Calculated properties

SevenNet-0 (machine-learned potential) predicts that intermetallic FeCo₂Ga (Cmmm) has an average volume per atom of 12 Å^3/atom. Experimentally, FeCo2Ga (Fm-3m) has a volume of 11.80 Å³/atom (diffraction).
PW91 gives the cesium lead tin chloride Cs₂PbSnCl₆ (P4/mmm) a direction-averaged hole mass m_h (harmonic mean) of 0.162 m_e.
DFT-PBEsol predicts that NbP (niobium phosphide) (I4₁md) (+0.75% biaxial strain in the (001) plane) (remark: without LO-TO splitting) has a top zone-centre optical mode of 389 cm⁻¹. Experimentally, unstrained NbP (non-centrosymmetric body-centred tetragonal (NbAs type), I41md) has a highest zone-centre phonon of 389.2 cm⁻¹ (single crystal, 300 K, polarized micro-Raman).
GFN1-xTB (tight binding) predicts that the tungsten molybdenum sulfide W₂MoS₆ (Cm) (+2.4% biaxial strain in the (001) plane, other dimensions held) (remark: doubtful) has an average electron effective mass of 0.70 m_e.
HSE06@PBE gives Tl₂Na₂PBr (P4mm) (on the lattice of Cs2Na2PBr) a computed direct band gap of 1.067 eV.
DFT-PBE gives Lu₂Ge₂O₇ (lutetium pyrogermanate) (Fd-3m) (on the lattice of Lu2Zr2O7) a computed direct band gap of 1.974 eV.
DFT-PBEsol gives CrZn₃As₂Cl₂ (Cmm2) an average volume per atom of 20 Å^3/atom.
vdW-DF-cx predicts that the hafnium zirconium nitride Hf₅Zr₂N₇ (C2/m) (at 9 GPa) has an electronic density of states near the Fermi level (within about 0.4 eV) of 0.286 states/eV per atom.
PW91 gives intermetallic CrRh₃ (Pm-3m) an electronic density of states near the Fermi level (within about 0.2 eV) of 0.988 states/eV per atom, an average Fermi velocity of 4.670 10⁵ m/s, a spin polarization near E_F of 37.11 % and a largest local spin magnetic moment μ_spin of 1.815 Bohr magnetons.
DFT-PBE predicts that ordered TiTa₀.₅Nb₀.₅N₂ (P2/m) has a formation enthalpy of -1.4 eV atom⁻¹.
WC predicts that a sheet of H₂FeO₂ (+1% biaxial strain in its plane) has a largest local spin magnetic moment μ_spin of 3.537 Bohr magnetons, a strain energy per atom of 0.326 meV/atom and a mean normal membrane stress (tension positive) of 0.541 N/m.
DFT (LDA) predicts that cubic perovskite silver tantalate (-3% biaxial strain in the (001) plane) (remark: without LO-TO splitting) has a top zone-centre optical mode of 739 cm⁻¹.
DFT-PBEsol predicts that the indium aluminum oxide InAlO₃ (R3m) (-3% biaxial strain in the (11-20) plane) (remark: without LO-TO splitting) has a top zone-centre optical mode of 693 cm⁻¹.
PET-OMAD-S (machine-learned potential) predicts that the cesium silver selenide CsAg₄Se₃ (P4/mmm) (remark: without LO-TO splitting) has a top zone-centre optical mode of 155 cm⁻¹.
LAK predicts that hexagonal close-packed iridium (+3% biaxial strain in the (11-20) plane) (remark: doubtful) has an average Fermi velocity of 5.154 10⁵ m/s.
DFT (r2SCAN) predicts that δ-WN (P-6m2) (at 16 GPa) (remark: without LO-TO splitting) has a top zone-centre optical mode of 530 cm⁻¹.
PET-OMAD-S (machine-learned potential) gives TaSiC₂ (P3m1) a bulk modulus B of 210 GPa.
DFT-PBEsol predicts that LiSnNO (Pca2₁) has a mass per unit volume of 4.992 g/cc, an avg. NN distance r_NN of 1.975 angstrom, an a-axis length of 5.766 angstrom, a b of 6.727 angstrom, a lattice constant c of 5.340 angstrom and an average Sn-site bond length (4 nearest neighbors) of 2.042 angstrom.
DFT-PBE gives intermetallic PdCo₅ (P-6m2) (+2.4% biaxial strain in the (11-20) plane, other dimensions held) a net spin moment of 1.5 μB per atom.
DFT-PBEsol predicts that the titanium nickel silicide Ti₇NiSi₈ (Cm) has an average volume per atom of 14 Å^3/atom.
PET-OMAD-S (machine-learned potential) gives the tantalum niobium titanium silicide Ta₂NbTiSi₄ (Pmm2) a bulk modulus B of 166 GPa.
DFT-PBEsol gives GeSi₂ (Cm) (+0.75% biaxial strain in the (001) plane) a strain energy per atom of 1.143 meV/atom and an average in-plane stress (tensile positive) of 1.185 GPa.
DFT-PBE gives CsCl-type InRh (Pm-3m) (on the lattice of ZrRh) an electronic density of states near the Fermi level (within about 0.2 eV) of 0.599 states/eV per atom and an average Fermi velocity of 3.901 10⁵ m/s.
optB88-vdW gives ordered PdTe₀.₅Se₁.₅ (Pc) (-4.5% biaxial strain in the (001) plane, other dimensions held) an electronic density of states near the Fermi level (within about 0.4 eV) of 0.541 states/eV per atom.
PET-OMAD-S (machine-learned potential) gives the magnesium beryllium selenide MgBeSe₄ (P2₁/c) an average volume per atom of 19 Å^3/atom.
SCAN predicts that ordered Ge₀.₆Si₀.₄ (R3m) (remark: doubtful: it includes the strain energy of another functional's geometry) has a formation enthalpy of 0.0 eV atom⁻¹.
revTPSS predicts that ordered Hf₀.₅Zr₀.₅ReSi (P-62m) has an electronic density of states near the Fermi level (within about 0.4 eV) of 0.258 states/eV per atom.
DFT (r2SCAN) gives ordered Cd₀.₂₅Zn₀.₇₅S₀.₂₅Se₀.₇₅ (R3m) a computed band gap of 1.7 eV.
DFT-PBEsol predicts that Mo₂N (dimolybdenum nitride) (R-3m) (-1.5% biaxial strain in the (0001) plane) has an electronic density of states near the Fermi level (within about 0.2 eV) of 0.556 states/eV per atom and an average Fermi velocity of 4.099 10⁵ m/s.
DFT-PBE gives B2 iron monoaluminide a mass per unit volume of 5.795 g/cc, an avg. NN distance r_NN of 2.489 angstrom, an a-axis length of 2.874 angstrom and an average Fe-site bond length (8 nearest neighbors) of 2.489 angstrom. As measured, it has a density of 5.6 g/cm³ and a = 2.91 Å (B2).
rigid-ion Morse (force field) predicts that ScAlO3 (I4/mcm) (at 8 GPa) has an average volume per atom of 9 Å^3/atom. In the lab, ScAlO3 (Pnma) at ambient pressure shows a volume of 9.30 Å³/atom (293 K, diffraction).
DFT-PBEsol predicts that the hafnium tantalum aluminum carbide Hf₃Ta₃Al₆C₁₀ (P-3m1) has an electronic density of states near the Fermi level (within about 0.4 eV) of 0.182 states/eV per atom.